First-principles data

Task: estimate the MS-B86bl result for orthorhombic Ag10GeSi (Imm2, No. 44).
Answer: heat of formation 0.07 eV per atom

Q: What does LDA+U give for tetragonal BaPtSiSn2 (I4mm, No. 107)?
A: The volume per atom is 23.3 Å3/atom.

Q: What does DFT (LDA) give for tetragonal AlMoRh2 (P4/mmm, No. 123)?
A: The volume per atom is 13.4 Å3/atom.

Q: What does DFT-r2SCAN give for orthorhombic Ag3In (Pmmm, No. 47)?
A: The volume per atom is 18.5 Å3/atom.
Experimentally, Ag3In (Pm-3m) has a volume of 17.79 Å³/atom (diffraction).

Q: What does DFT-PBEsol give for tetragonal Cd2GeSe4 (I-42m, No. 121) (+0.8% equibiaxial strain in (001))?
A: The energy relative to the unstrained structure is 0.274 meV atom⁻¹ and the average in-plane stress (tensile positive) is 0.199 GPa.

Task: estimate the r²SCAN+rVV10 result for trigonal O6PbRaSe (P312, No. 149).
Answer: heat of formation -1.40 eV per atom

Task: estimate the PET-OMat-S (machine-learned potential) result for InGa2AlAs4 (Amm2).
Answer: lattice thermal conductivity at room temperature, averaged over x, y and z 16.50 W/mK and average lattice thermal conductivity of the isotopically pure crystal at room temperature 16.63 W/mK

Q: What does r²SCAN+D3(BJ) give for tetragonal Nb3Se2Ta (P4mm, No. 99)?
A: The volume per atom is 18.7 Å3/atom.